In experiments on CdSe (P63mc) at ambient pressure, the band gap is 1.74 eV (300 K). DD-RSH-CAM predicts that wurtzite cadmium(II) selenide (under 0.5 GPa pressure) has a calculated smallest direct gap of 1.729 eV.
HSE06 gives monoclinic Mg3PCl3 (Pm, #6) a calculated smallest direct gap of 2.849 eV, a shear modulus (Hill average) of 9.11 GPa, a Young's modulus (Hill average) of 23.90 GPa, a Poisson's ratio (Hill average) of 0.311, a longitudinal speed of sound in a polycrystal of 4.305 km/s and a transverse speed of sound in a polycrystal of 2.253 km/s.
Experimentally, Zn0.5Cd0.5S0.5Se0.5 (wurtzite, P63mc) has a band gap of 2.43 eV (film, 300 K, optical transmission). r²SCAN predicts that monoclinic ordered Zn0.5Cd0.5S0.5Se0.5 (Cm, #8) (under 1 GPa pressure) has a calculated smallest direct gap of 1.629 eV.
TM predicts that tetragonal AlBAs2 (P-4m2, #115) (+1% biaxial strain in (001), no Poisson relaxation) has a calculated smallest direct gap of 0.716 eV.